Calculated properties

When cubic Laves phase GdMg₂ is calculated with r2SCAN+rVV10, the shear modulus is 23 GPa and the Young's modulus is 59 GPa.
When Sc₂CoAl₄Ge₂ (I4/mmm) is calculated with r²SCAN, the shear modulus is 70.4 GPa and the Young's modulus is 173 GPa.
We ran r²SCAN on HfVF₆ (R-3) and found that its shear modulus is 16.2 GPa and its Young's modulus is 27 GPa.
When Fe₃CoSi₄ (R3) is calculated with r²SCAN, the shear modulus is 121.1 GPa and the Young's modulus is 308 GPa.
When Pd₂Si (I4/mmm) (spin polarization neglected) is calculated with r²SCAN, the shear modulus is 45 GPa and the Young's modulus is 124 GPa.
When MnSn(BO₃)₂ (R-3) is calculated with r²SCAN, the shear modulus is 72 GPa and the Young's modulus is 188 GPa.
We ran r²SCAN on MgCo2O4 (Fd-3m) and found that its shear modulus is 83 GPa and its Young's modulus is 222 GPa.
When Ce₂B₇C (P4bm) is calculated with GGA-PBE, the shear modulus is 183.5 GPa and the Young's modulus is 419 GPa.
When Mg2In5Bi (P4/mmm) is calculated with GGA-PBE, the shear modulus is 5 GPa and the Young's modulus is 15 GPa.
We ran GGA-PBE on ScBC (P6₃/mmc) and found that its shear modulus is 213.4 GPa and its Young's modulus is 486 GPa.
When WMoPt₂ (Pmm2) is calculated with r²SCAN, the shear modulus is 155 GPa and the Young's modulus is 399 GPa.
We ran r2SCAN+rVV10 on Na₂La₂Sb₂O (I4/mmm) and found that its shear modulus is 37 GPa and its Young's modulus is 92 GPa.
When Li₂Si₂O₅ (I222) is calculated with r²SCAN, the shear modulus is 56 GPa and the Young's modulus is 140 GPa. In the lab, Li2Si2O5 (Ccc2) shows a Young's modulus of 122 GPa (polycrystal, 295 K, ultrasonic resonance). In the lab, Li2Si2O5 (amorphous) shows a shear modulus of 30 GPa.
When YbZnSi (P6₃/mmc) is calculated with r²SCAN, the shear modulus is 45 GPa and the Young's modulus is 109 GPa.
When HgSc₂Se₄ (Fd-3m) is calculated with r2SCAN+rVV10, the shear modulus is 19 GPa and the Young's modulus is 53 GPa.
When PbICl (P4/nmm) is calculated with r2SCAN+rVV10, the shear modulus is 10 GPa and the Young's modulus is 26 GPa.
We ran r²SCAN on SrCu2O2 (I41/amd) and found that its shear modulus is 29 GPa and its Young's modulus is 79 GPa.
When LiGaSi₂N₄ (I-4) is calculated with r²SCAN, the shear modulus is 129.4 GPa and the Young's modulus is 319 GPa.
When half-Heusler NbCoSb (F-43m) is calculated with r²SCAN, the shear modulus is 58 GPa and the Young's modulus is 156 GPa.
We ran r²SCAN on Ruddlesden-Popper Ba₂ZrO₄ (I4/mmm) and found that its shear modulus is 59.4 GPa and its Young's modulus is 152 GPa.
We ran r²SCAN on LuRhSn (P-62m) and found that its shear modulus is 47 GPa and its Young's modulus is 124 GPa.
We ran GGA-PBE on chalcopyrite BeCN₂ and found that its shear modulus is 289 GPa and its Young's modulus is 664 GPa.
When Li₅Nd₄LuSe₂S₈ (P-1) is calculated with r²SCAN, the shear modulus is 24 GPa and the Young's modulus is 62 GPa.
When SrPdSn₃ (I4mm) is calculated with r²SCAN, the shear modulus is 20 GPa and the Young's modulus is 54 GPa.
We ran r²SCAN on Ta₄V₃ (P6/mmm) and found that its shear modulus is 60 GPa and its Young's modulus is 165 GPa.
When CrSiO₂F₂ (Cmcm) is calculated with r2SCAN+rVV10, the shear modulus is 21 GPa and the Young's modulus is 57 GPa.
When La₃Os₂N₆ (I4/mmm) is calculated with r²SCAN, the shear modulus is 103.5 GPa and the Young's modulus is 266 GPa.
When Pd₄Se (P-42₁c) is calculated with r²SCAN, the shear modulus is 39 GPa and the Young's modulus is 107 GPa.
When KNb3Te6 (P-62m) is calculated with r2SCAN+rVV10, the shear modulus is 14 GPa and the Young's modulus is 35 GPa.
We ran r²SCAN on TlLaF6 (Pmn21) and found that its shear modulus is 38 GPa and its Young's modulus is 99 GPa.
When SrOs₂B₂ (I4/mmm) is calculated with r²SCAN, the shear modulus is 47 GPa and the Young's modulus is 124 GPa.
When stannite Cu2ZnSiS4 (I-42m) is calculated with r²SCAN, the shear modulus is 39 GPa and the Young's modulus is 101 GPa.